Simulation summary

At the HSE06 level, orthorhombic zinc tellurite (ZnTeO$_{3}$) in Pnma, #62 shows a computed band gap of 4.45 eV. According to LDA, hexagonal Fe$_{3}$As(0001) in P6$_{3}$/mmc, #194 (d$_{slab}$ = 4.2 Å) has a computed band gap of 0.00 eV. At the HISS level, antifluorite dirubidium oxide(110) in Fm$\bar{3}$m, #225 (d$_{slab}$ = 14.2 Å) shows a computed band gap of 2.21 eV. According to HSE06, triclinic W$_{3}$Co$_{2}$Rh in P$\bar{1}$, #2 has a computed band gap of 0.00 eV. According to HSE06, the (010) surface of La3NiSi3 in Imm2 (6.5 Å film) has a computed band gap of 0.00 eV. According to HSE03, rhombohedral Ca$_{2}$RuGa in R3m, #160 has a computed band gap of 0.00 eV. At the HSE06 level, hexagonal ZrTiB$_{4}$(11$\bar{2}$0) in P6/mmm, #191 (d$_{slab}$ = 7.7 Å) shows a computed band gap of 0.00 eV. At the r2SCAN+SOC level, rhombohedral KLaSSe(11$\bar{2}$0) in R3m, #160 (d$_{slab}$ = 6.5 Å) shows a computed band gap of 2.11 eV. At the HSEsol level, trigonal ZrTa$_{7}$C$_{4}$ in P3m1, #156 shows a computed band gap of 0.00 eV. At the HSE06 level, BaSO4 in Pnma shows a computed band gap of 8.06 eV. According to PBEsol+U, tetragonal DyBiV$_{2}$O$_{8}$ in I$\bar{4}$m2, #119 has a computed band gap of 2.99 eV. Experimentally, DyBiV2O8 (alloy, I41/amd) has a band gap of 2.66 eV (diffuse reflectance). According to r2SCAN+rVV10+SOC, cubic NaRaIrH$_{6}$(110) in F$\bar{4}$3m, #216 (d$_{slab}$ = 5.6 Å) has a computed band gap of 3.28 eV. At the TASK level, a nanosheet of orthorhombic Ge$_{2}$SeTe in Pmc2$_{1}$, #26 (1-layer slab) shows a computed band gap of 1.35 eV. At the HSE06 level, orthorhombic LaCrCl$_{3}$F$_{3}$ in Fmm2, #42 shows a computed band gap of 3.68 eV. According to r2SCAN, tetragonal La$_{3}$ScZn$_{4}$(110) in P4/mmm, #123 (d$_{slab}$ = 4.9 Å) has a computed band gap of 0.00 eV. According to HSE06, the (001) surface of ErVO4 in I41/a (11.0 Å film) has a computed band gap of 4.27 eV.